Computed values

Calculations on Ga₄In₂AuAgLa₂ in C2 (+1.6% biaxial strain in the (001) plane, other dimensions held) with HSEsol+SOC yield a N(E) within ~0.2 eV of E_F of 0.246 states/eV per atom.
With PET-OMAD-S (machine-learned potential), we obtain for Zn₂MgS₃ in P3m1 (remark: without LO-TO splitting) a top zone-centre optical mode of 377 cm⁻¹.
With PBEsol, we obtain for ordered Ge₀.₉Si₀.₁ in I4̄ a second-order elastic constant C44 of 61.12 GPa, a Poisson's ratio (Voigt–Reuss–Hill average) of 0.212, a Vickers hardness (empirical model) of 7.545 GPa, a longitudinal sound velocity v_l (polycrystalline) of 5.213 km s⁻¹, a transverse elastic wave velocity in the polycrystal of 3.152 km s⁻¹ and a Θ_D (elastic) of 367.4 K.
Calculations on ordered Rb₀.₂₅K₀.₅Na₀.₂₅Br in P2/m with optPBE-vdW yield a cell volume per atom of 35.7 Å3/atom.
With SCAN, we obtain for Al4N3P in Cm a conduction-band effective mass of 0.28 m0.
With PBEsol, we obtain for BaCaSiBi in Pmmm a transverse elastic wave velocity in the polycrystal of 1.942 km s⁻¹ and a Θ_D (elastic) of 207.7 K.
With r2SCAN, we obtain for ordered K₀.₅Na₀.₅CaFBr₂ in Amm2 a static relative permittivity of 6.4.
In the lab, unstrained SnAuLa (LiGaGe-type hexagonal, P63mc) shows a = 4.738, c = 7.863 Å (single crystal, 296 K, single-crystal XRD). With r2SCAN, we obtain for SnAuLa in P6₃mc (+2% biaxial strain in the (0001) plane) a unit-cell edge length a of 4.856 Å, a c-axis length of 7.841 Å, a calculated density of 9.430 g/cc, an average nearest-neighbor distance ⟨d_NN⟩ of 2.982 Å, a d_min(Sn–first shell) of 2.885 Å and a longest Sn–neighbour distance in the first coordination sphere of 2.885 Å.
With PBEsol, we obtain for ZnAu₂SiSe₂S₂ in C2 a calculated density of 6.861 g/cc, an average nearest-neighbor distance ⟨d_NN⟩ of 2.295 Å, a unit-cell edge length a of 7.945 Å, a b-axis lattice constant of 10.87 Å, a c-axis length of 5.404 Å and a conventional unit-cell parameter β of 132.6 degrees.
With r²SCAN+rVV10, we obtain for Si₂Se₃ in R3̄m (on the lattice of Ge2Se3) a wavenumber of the lowest-lying optical phonon at the Brillouin zone centre (negative if imaginary) of 39.05 cm⁻¹.
With PET-OMAD-S (machine-learned potential), we obtain for ordered Sn₀.₂Ge₀.₇Si₀.₁ in Imm2 a formation energy per atom of 0.04 eV/atom.
With MACE-MPA-0 (machine-learned potential), we obtain for AuFeF₆ in R3̄ (-0.8% biaxial strain in the (10-10) plane) a wavenumber of the lowest-lying optical phonon at the Brillouin zone centre (negative if imaginary) of 41.75 cm⁻¹.
Calculations on In₃PdIrTi₃ in P6̄ with HSE06 yield a formation energy per atom of -0.56 eV/atom.
Calculations on RhTi₂ in I4/mmm (-3% uniaxial strain along [001], other dimensions held) with revTPSS yield a N(E) within ~0.2 eV of E_F of 0.457 states/eV per atom, a Fermi-surface average of v_F of 4.183 10⁵ m/s, an E(ε) − E(0) of 14.49 meV atom⁻¹ and a uniaxial stress σ (positive in tension) of -8.667 GPa.
Calculations on Ag₂MgBa in R3̄m with LDA yield a formation energy per atom of -0.25 eV/atom.
Calculations on ordered HfGa₀.₅Al₁.₅ in R3̄m with TM yield a formation energy per atom of -0.50 eV/atom.
With r²SCAN+SOC, we obtain for BiCd₄ in P3̄m1 a calculated band gap E_g of 0.00 eV.
With MS0, we obtain for PdCoFe₂ in Cmmm a calculated band gap E_g of 0.00 eV.
With vdW-DF-cx, we obtain for Ni₂WTi₃ in P4/mmm (on the lattice of Ti3WIr2) a N(E) within ~0.2 eV of E_F of 1.201 states/eV per atom.
Calculations on KHI2 in I4/mcm with HISS yield a calculated band gap E_g of 5.08 eV.
Calculations on K2Cd2OSe2 in C2/m with PBEsol (remark: without LO-TO splitting) yield a top zone-centre optical mode of 566 cm⁻¹.
Calculations on palmierite-type Ba3Nb2O8 in R-3m (-3% biaxial strain in the (10-10) plane) with r2SCAN (remark: without LO-TO splitting) yield a top zone-centre optical mode of 882 cm⁻¹.
With B3LYP, we obtain for SnMgO₃ in Amm2 a cell volume per atom of 17.0 Å3/atom.
Calculations on Ag2CuSbSe4 in I-42m with PET-MAD-S 1.6 (machine-learned potential) yield a bulk modulus B of 52 GPa.